Calculated properties

Calculations on ScGa2AlO6 in R3 (+1.5% biaxial strain in the (0001) plane) with r2SCAN+rVV10 yield a theoretical Eg of 4.04 eV.
With PBE+D3(BJ), we obtain for InAlAsBi in R3m (on the lattice of InAlAsSb) a theoretical Eg of 0.00 eV.
With HSE06@PBE, we obtain for wurtzite MgTe in P6₃mc, hexagonal (biaxially strained by +3% in the (10-10) plane) a theoretical Eg of 2.79 eV. Experimentally, unstrained MgTe (β, wurtzite, P63mc) has a band gap of 3.49 eV (direct).
Calculations on Ga₂Al₃As₅ in I-4m2, tetragonal (under 6 GPa pressure) with TPSS yield a theoretical Eg of 1.32 eV.
With revTPSS, we obtain for Ti₃Zn in Pmm2, orthorhombic a theoretical Eg of 0.00 eV.
Calculations on zinc-blende CdTe in F-43m with HSE06@PBE yield a theoretical Eg of 1.37 eV. Measurements on CdTe (F-43m) find a band gap of 1.43 eV (zincblende, 298 K).
With DFT-r2SCAN, we obtain for Zn3SeTe2 in Imm2 a theoretical Eg of 1.59 eV.
With DFT-PBE, we obtain for ZnGeN₂ in R-3m, rhombohedral a theoretical Eg of 0.82 eV. Measurements on ZnGeN2 (Pna21) find a band gap of 3.42 eV (powder).
With vdW-DF2, we obtain for Ba₂LaCu₃O₇ in Pmmm, orthorhombic (under 7.5 GPa pressure) a theoretical Eg of 0.00 eV.
With DFT (LDA), we obtain for In4N2PSb in Cm (+2% biaxial strain in the (001) plane, other dimensions held) a theoretical Eg of 0.00 eV.
Calculations on WZ AlAs with HSE06@PBE yield a theoretical Eg of 2.40 eV. As measured, AlAs (F-43m) has a band gap of 2.16 eV (approximate).
Calculations on MoVC in P3m1, trigonal (constrained to the TaVC lattice) with DFT (LDA) yield a theoretical Eg of 0.00 eV. Experiment gives unstrained MoVC (hexagonal) a band gap of 0 eV (a metal, no gap).